First-principles data

According to r2SCAN+U, the (0001) surface plane of trigonal Ni4Co2O5(O2) (space group P-3m1, no. 164) has a surface formation energy of 0.27 J/m^2. At the r2SCAN level, rhombohedral Tm2Rh3Ge (space group R-3m, no. 166) (remark: 4f moments left out) shows a magnetization M of 0.00 μB per atom. At the r2SCAN level, tetragonal LaYPd5Si2 (space group P4/mmm, no. 123) shows a B0 of 130 GPa. At the DD-RSH-CAM with spin-orbit coupling level, rhombohedral Al7Te10 (space group R32, no. 155) shows a theoretical excess of the smallest direct bandgap over the fundamental bandgap at the DD-RSH-CAM level of 0.04 eV. According to r2SCAN+rVV10, tetragonal Ba4C7 (space group I-42d, no. 122) has a formation enthalpy of -0.12 eV per atom. At the r2SCAN+rVV10 level, Sc3In2Te6 (space group C2/m) shows a particle elongation (Gibbs–Wulff construction) of 1.04, an equilibrium morphology flatness of 1.84, a Wulff area fraction of the main facet family of 39 %, a Wulff-averaged surface energy of 0.38 J/m^2, a formation energy of a 5 nm nanoparticle of -0.958 eV per atom and a degree of sphericity of the equilibrium crystal habit of 0.85. At the r2SCAN+rVV10 level, trigonal Hg4CdS5 (space group P3m1, no. 156) shows a V/N of 25.5 Å^3/atom. At the r2SCAN+rVV10 level, orthorhombic Ge2S3 (space group Pnma, no. 62) shows a magnetization M of 0.00 μB per atom. According to r2SCAN, orthorhombic RuTaO4 (space group P21212, no. 18) has a magnetization M of 0.00 μB per atom. At the the study of adsorption in BEEF-vdW (on RPBE's structures) level, the (001) surface plane of monoclinic Ta4Ir5Al (space group P2/m, no. 10) shows a σ_BEEF-vdW(ΔE_ads(H)) of 0.08 eV, a BEEF-vdW ensemble spread in ΔE_ads(OH) of 0.31 eV and a BEEF-vdW ensemble uncertainty in the adsorption energy difference between H and OH of 0.33 eV. According to r2SCAN, the (10-11) surface of PbZn16Hf15O48 (space group R3) (remark: may be polar) has a surface formation energy of 1.68 J/m^2. At the r2SCAN+U level, Ni3GeV4O16 (space group P2/m) (remark: the magnetic order is undecided) shows a magnetization M of 0.00 μB per atom. According to r2SCAN, the (20-21) surface plane of hexagonal Th2Cu3Ag (space group P6/mmm, no. 191) has a surface formation energy of 1.23 J/m^2. At the r2SCAN+rVV10 level, triclinic ZrAs2O5 (space group P-1, no. 2) shows a theoretical bandgap of 3.67 eV. At the r2SCAN level, AgGaSi3H2Br2Cl (space group C2/m) shows a theoretical bandgap of 1.73 eV. At the r2SCAN+U+rVV10 level, orthorhombic Na2FeO4 (sodium ferrate) (space group Cmcm, no. 63) shows a magnetization M of 0.00 μB per atom. At the r2SCAN level, triclinic Cu2WMoO8 (space group P-1, no. 2) shows a shear modulus of 55 GPa and a Young's modulus of elasticity of 142 GPa. According to r2SCAN, tetragonal LiSrCdInSe4 (space group I-4, no. 82) has a formation enthalpy of -1.24 eV per atom. According to r2SCAN, rhombohedral Ca2BiSbO6 (space group R3, no. 146) has a V/N of 14.1 Å^3/atom. According to r2SCAN, the (100) surface of Cs16TlAg8Bi7Cl48 (space group Fm-3m) has a surface formation energy of 0.23 J/m^2. At the r2SCAN+rVV10 level, cubic TlSrBiTeO6 (space group F-43m, no. 216) shows a V/N of 14.9 Å^3/atom. At the r2SCAN level, the (133) surface plane of orthorhombic Ce4PtO9 (space group Fmmm, no. 69) shows a cation-site NH3 adsorption energy of -2.33 eV. According to r2SCAN+rVV10, monoclinic Sr4BiO7 (space group P21, no. 4) has a conduction-band density of states effective mass of 6.25 mₑ, a m*_DOS,h of 4.53 mₑ, a minimum interband spacing to the next-higher band over near-edge electron states of 0.00 eV, a lightest principal electron mass of 5.77 mₑ, a maximum directional electron effective mass of 26.05 mₑ and an energy separation between the CBM and the opposite-spin conduction band edge of 1.65 eV. At the r2SCAN level, tetragonal PbO2 (lead dioxide) (space group I4/m, no. 87) shows a V/N of 17.7 Å^3/atom. As measured, PbO2 (P42/mnm) has a volume of 13.88 Å³/atom (diffraction). According to r2SCAN, rhombohedral Li2Ga2TiGeO8 (space group R3, no. 146) has a ρ of 3.74 g/cm³, an energy relative to the most stable decomposition products of 28 meV per atom and an atomisation energy per atom of 5.23 eV per atom. At the r2SCAN level, the (010) surface of V5B6 (space group Cmmm) shows a surface formation energy of 3.94 J/m^2. At the r2SCAN level, the (10-13) surface of ScWCN (space group P63mc) shows a surface formation energy of 2.74 J/m^2. At the r2SCAN level, hexagonal Ti5MoSb3 (space group P63/mcm, no. 193) shows a ρ of 7.17 g/cm³, an energy relative to the most stable decomposition products of 111 meV per atom, an atomisation energy per atom of 4.47 eV per atom and a DOS at the Fermi level of 0.75 per eV per atom. At the r2SCAN level, monoclinic Ag2CdSiS4 (space group P21/c, no. 14) shows a B0 of 40 GPa. At the r2SCAN level, the (211) surface plane of orthorhombic RuIr3O8 (space group Immm, no. 71) shows a surface formation energy of 1.90 J/m^2. At the r2SCAN level, the (110) surface plane of chalcopyrite MgSnAs2 (remark: on (110), with the saddle 0.38 eV below the gas) shows a r2SCAN E_act for surface dissociation of H2O (gas-phase initial state) of 0.00 eV. At the r2SCAN+rVV10 level, NaBiS2 (space group C2/m) shows a B0 of 51 GPa.